Calculated properties

Q: What does DFT-PBE give for intermetallic LiCaAgAl [F-43m] (at 2.5 GPa)?
A: The volume per atom is 19 Å³ per atom.

Task: estimate the hybrid DFT (HSE06) result for LaTaO4 [P-4m2].
Answer: calculated Eg^dir 4.089 eV

Task: estimate the DFT-PBEsol result for tetragonal lead titanate.
Answer: min. optical phonon freq. at Γ (imag. as negative) 89.33 cm-1, orientationally averaged electronic relative permittivity εr,∞ 7.186, mean long-wavelength refractive index 2.681 and birefringence n∥ − n⊥ relative to the optic axis -0.109
As measured, it has an electronic permittivity of 7 (300 K) and a refractive index of 2.75 (tetragonal, at 589 nm).

Q: What does DFT (LDA) give for TiPdTe4 [P2/m]?
A: The density of states N(E) averaged over approximately EF ± 0.4 eV is 0.642 states/eV per atom.

Task: estimate the DFT-PBEsol result for platinum indium phosphide (Pt5InP) [P4/mmm].
Answer: cell parameter a 3.950 angstrom, unit-cell edge length c 6.978 angstrom, theoretical density 17.10 g/cm3, average nearest-neighbor distance 2.535 angstrom, minimum first-shell distance around In 2.793 angstrom and maximum distance from In to its first-shell neighbors 2.862 angstrom
When it is measured, a = 3.947, c = 6.974 Å (tetragonal 1-5-1 layered structure, 300 K, synchrotron powder XRD).

Task: estimate the GFN1-xTB (tight binding) result for Cu [Fm-3m].
Answer: polycrystalline longitudinal elastic wave velocity vl 3.562 km/s, transverse wave speed cT in a polycrystalline solid 1.527 km/s and elastic Debye temperature θD 213.3 K
As measured, it has a longitudinal speed of sound of 4.76 km/s (polycrystal, 295 K), a transverse speed of sound of 2.27 km/s (approximate) and a Debye temperature of 315 K (3-layer polytype, calorimetric, fitted where Cm = half of 3R).

Task: estimate the DFT (LDA) result for hafnium titanium osmium arsenide (HfTiOs2As2) [Amm2] (+1% biaxial strain in the (100) plane).
Answer: volume per atom 15 Å³ per atom

Q: What does DFT-PBEsol give for CSi3O8 [C2/m]?
A: The formation energy is -1.9 eV/atom.